Simulation summary

| formula | space group | case | theory | remark | result | experimental value |
|---|---|---|---|---|---|---|
| Nb5Mn3 | #123 | - | PET-OMat-S (machine-learned potential) | - | formation energy per atom -0.07 eV atom⁻¹ | - |
| CaCl2 | #62 | - | DFT-PBEsol | - | volume per atom 29.0 Å³/atom | CaCl2 (Pnnm): volume 28.09 Å³/atom (diffraction) |
| Pb5SSe4 | #12 | +2% isotropic strain within the (001) plane | DFT-PBEsol | - | calculated E_gap 0.00 eV | - |
| GaAlP2 | P3m1 | +1% biaxial strain in the (0001) plane | DFT-PBEsol | - | lowest Γ-point phonon frequency excluding acoustic modes (imaginary reported as negative) 86.63 1/cm; average high-frequency dielectric constant 9.512; long-wavelength refractive index n∞ averaged over polarisation directions 3.084 | - |
| Cs3InF6 | Fm-3m | - | PET-MAD-S 1.6 (machine-learned potential) | - | formation energy per atom -2.98 eV atom⁻¹ | - |
| AgAuGeO2 | #15 | constrained to the AgAuSnO2 lattice | DFT-HSE06 | - | calculated direct gap Eg,dir 2.443 eV | - |
| Rh2CoIn | #139 | - | vdW-DF2 | - | N(E) within ~0.2 eV of EF 1.326 states/eV per atom; average Fermi velocity 2.113 10⁵ m/s; electron spin polarization in an energy window around EF -64.95 %; largest local magnetic moment (spin contribution) 1.963 μB | - |
| C18H12Br4 | P-1 | -1.2% biaxial strain in the (001) plane | r2SCAN+D3(BJ) | doubtful | hole effective mass (harmonic mean over directions) 0.507 m0 | - |